Computed values

Sn2SSe (Pmc21), sheet, 4 layers by rev-vdW-DF2 (remark: doubtful) -> electron affinity χ 4.03 eV
Fe3Pt2Pd (P4/mmm), (110) surface, 7.6 Å film by PBEsol+DMFT -> highest long-lived on-site d-electron moment in the paramagnetic (PM) phase 2.881 μ_B, max. instantaneous d moment 2.997 μ_B
ordered CaIn0.5Ga0.5N (P4mm, tetragonal) by PBEsol -> electronic density of states near the Fermi level (within about 0.4 eV) 0.108 states/eV per atom
LaPt2Au2 (Immm) by r2SCAN (remark: doubtful: the cell and its end members may not have kept one structure) -> E_mix (ref. LaAu4 and LaPt4, both I4/mmm) -37.82 meV atom⁻¹
IrNiSi4 (R-3m), (11-20) surface, 5.9 Å film by r2SCAN -> average nearest-neighbor distance 2.319 angstrom, slab thickness between the outermost nuclei 3.838 angstrom, smallest interatomic separation 2.271 angstrom
PtV2Se6 (C2/m), neutral V interstitial, 27-atom cell by r2SCAN -> electronic density of states near the Fermi level (within about 0.4 eV) 0.359 states/eV per atom, spin polarization near the Fermi level 71.39 %, total spin moment ms of the cell 11.09 μ_B, highest spin moment of any atom 1.925 μ_B
Mg6S5Se (R3, rhombohedral) by WC -> calculated bandgap 3.08 eV
ordered In0.2Ga0.8N (Imm2, orthorhombic), neutral hydrogen interstitial defect (H_{i}), 30-atom supercell, elemental reference states by PBEsol -> energy of formation 2.05 eV
InSe3 (P1), sheet, 1 layer by r2SCAN+D3(BJ)-ATM (remark: doubtful) -> electron affinity χ 4.08 eV
CoPt3 (R-3m, rhombohedral) by MEAM (force field) -> average volume per atom 14.4 A^3/atom; vs measured: CoPt3 (Pm-3m): volume = 14.06 Å³/atom (diffraction)
PdRhSe3 (R-3), (10-10) surface, 7.3 Å film by HSE06 -> electronic density of states near the Fermi level (within about 0.2 eV) 0.285 states/eV per atom
PtSi3As2 (P1, triclinic), substitutional gallium impurity at the silicon site (Ga_{Si}) (site 1 of 6), 1 of 18 replaced by HSE06 (remark: doubtful: it includes the strain energy of another functional's geometry) -> substitutional energy 0.54 eV
HfRhAl(010) surface (Pnma, orthorhombic), d_slab = 8.5 Å by PBEsol -> electron work function 4.48 eV
Sc3CAs (Cmcm, orthorhombic) by PET-OMat-S (machine-learned potential) -> average volume per atom 17.4 A^3/atom
MoSSe (R3m, rhombohedral), 2D form, 1 ML by HSE06+BSE -> exciton binding energy (lowest direct state) 0.520 eV, first bright exciton energy EX 1.657 eV
ThS2 (Fm-3m, cubic), neutral interstitial thorium (Th_{i}), 48-atom supercell, S-rich conditions by MACE-MPA-0+D3(BJ) (machine-learned potential) -> energy of formation 6.18 eV
GaAlBAs3 (Pm, monoclinic) by TM (remark: doubtful: it includes the strain energy of another functional's geometry) -> formation enthalpy -0.11 eV atom⁻¹
BaAu2P4 (Fddd) by LDA -> calculated bandgap 0.19 eV
Nb2VWC3 (R3m, rhombohedral) by PET-MAD-S 1.6 (machine-learned potential) -> formation enthalpy -0.38 eV atom⁻¹
β-Lu2Si2O7, substitutional sulfur impurity at the oxygen site (S_{O}) (site 3 of 3), 1 of 28 replaced by vdW-DF-cx -> calculated maximum bandgap in the neighbourhood of the Fermi energy 3.956 eV, calculated E_LUMO − E_HOMO 3.956 eV; vs measured: undoped Lu2Si2O7 (C2/m): optical gap = 7.15 eV (10 K, exciton peak in synchrotron VUV luminescence excitation)
BiO2 (P-1, triclinic), substitutional ruthenium impurity at the bismuth site (Ru_{Bi}) (6-fold site), 1 of 12 replaced by r2SCAN -> total spin moment ms of the cell 3 μ_B, highest spin moment of any atom 1.689 μ_B
LaAg6Al2 (P4/mmm, tetragonal), neutral missing lanthanum atom (v_{La}), 36-atom supercell, elemental reference states by SCAN (remark: doubtful: it includes the strain energy of another functional's geometry) -> energy of formation 4.39 eV
Ca3PdAl3Ge2 (P-62m, hexagonal) by PBEsol -> wavenumber of the lowest-lying optical phonon at the Brillouin zone centre (negative if imaginary) 108.5 cm^-1
Sr2PdIn2Sn4 (I4/mmm, tetragonal), substitutional lanthanum impurity at the strontium site (La_{Sr}), 1 of 8 replaced by LDA (remark: doubtful: it includes the strain energy of another functional's geometry) -> substitutional energy -0.40 eV